Crystal; Symmetry; Case; Theory; Remark; Result; experiment
CoPd; R-3m; at 10 GPa; r2SCAN; -; atomic volume 12.5 Å3/atom; -
SnGeSeTe; R3m; -; HSE06; doubtful: it includes the strain energy of another functional's geometry; formation energy -0.20 eV/atom; -
RhNiAl2; Fm-3m; -; SCAN+rVV10; -; formation energy -1.00 eV/atom; -
Ga2BN3; Imm2; -; r2SCAN; without LO-TO splitting; highest optical phonon frequency at Γ 904 cm^-1; -
AgInSb; I4mm; -; r²SCAN+SOC; -; formation energy 0.15 eV/atom; -
ordered GaP0.5As0.5; P3m1; -; HSEsol; -; theoretical VBM–CBM gap 1.55 eV; GaP0.5As0.5 (alloy, F-43m): band gap 2.05 eV
BaW2O6; P-31m; -; MS2; -; "R at 589 nm 5.843 %; 589 nm refractive index 1.637; Im(ñ) at 589 nm 0.018; 193 nm refractive index 1.666; Im(ñ) at 193 nm 0.752"; -
PdIn3; Pmmn; on the lattice of PdSn3; r2SCAN; doubtful: the k-mesh, or the interpolation on it, may be too coarse; density of states N(E) averaged over approximately E_F ± 0.2 eV 0.398 states/eV per atom; -
Ca2HfTiO6; P4/mbm; -; PBEsol; -; formation energy -3.33 eV/atom; -
bcc elemental tin; -; at 3 GPa; HSE06; -; "density of states N(E) averaged over approximately E_F ± 0.2 eV 0.488 states/eV per atom; mean carrier speed at the Fermi energy 17.57 10⁵ m/s"; -
yttrium dicarbide; C2/m; -; PBEsol; -; atomic volume 12.9 Å3/atom; YC2 (I4/mmm): volume 13.95 Å³/atom (diffraction)
dirubidium manganese tetrachloride; I4/mmm; -; rSCAN; -; largest on-site spin moment 4.451 μB; ordered moment 4.4 μB (tetragonal, for Mn, 4.2 K)